When a (11-20)-oriented surface of tantalum niobium carbide (TaNbC) (P3m1) (6.2 Å film) is calculated with PBEsol, the work function is 3.56 eV.
We ran LDA on a sheet of CuGaO2 (remark: doubtful) and found that its work function is 4.77 eV.
When a (100)-oriented surface of CrB-type YSi (Cmcm) (6.4 Å film) is calculated with PBE, the work function is 3.72 eV.
When a (001)-oriented surface of FeB-type HfSi (10.4 Å film) is calculated with PBE, the work function is 4.03 eV.
When the (100) surface of Ti4O5 (I4/m) (13.3 Å film) is calculated with PBE, the work function is 2.62 eV.
When a (11-20)-oriented surface of Au-Cu-Sn compound AuCuSn$_{2}$ (P-3m1) (6.3 Å film) is calculated with PBE, the work function is 4.44 eV.
When the (100) surface of BaNi2PAs (I4mm) (5.9 Å film) is calculated with LDA, the work function is 3.25 eV.
We ran PBE on a (001)-oriented surface of hafnium nickel arsenide (HfNi$_{4}$As$_{2}$) (P4$_{2}$/mnm) (3.8 Å film) and found that its work function is 4.57 eV.
We ran LDA on the (10-10) surface of ZrNiAl (P-62m) (17.9 Å film) and found that its work function is 3.48 eV.
When a (110)-oriented surface of cobalt nickel silicide (CoNiSi$_{4}$) (I4$_{1}$/amd) (7.6 Å film) is calculated with PBE, the work function is 4.96 eV.
We ran LDA on a (010)-oriented surface of orthorhombic PtSi (7.3 Å film) and found that its work function is 5.13 eV. When PtSi (Pnma) is measured, the work function is 5.4 eV (approximate mid-value of reported values).
We ran PBEsol on a (001)-oriented surface of titanium telluride (TiTe$_{2}$) (Fd-3m) (10.8 Å film) and found that its work function is 5.02 eV. When TiTe2 (1T-CdI2 type, P-3m1) is measured, the work function is 5.5 eV ((001) face, very-low-energy electron diffraction).
When the (100) surface of Pt4GeSi (C2/m) (10.0 Å film) is calculated with PBE, the work function is 4.78 eV.
We ran LDA on a (100)-oriented surface of Ge$_{2}$SiC (Pmn2$_{1}$) (7.7 Å film) and found that its work function is 4.65 eV.
We ran PBEsol on a $\mathrm{V_{Te}}$ (q = 0) center in a sheet of Hf$_{3}$S$_{2}$Se$_{2}$Te$_{2}$ (27-atom cell) (remark: doubtful) and found that its work function is 4.70 eV.
We ran r2SCAN+rVV10 on a (100)-oriented surface of Ti$_{2}$Mo$_{2}$CN (I-4m2) (8.4 Å film) and found that its work function is 3.99 eV.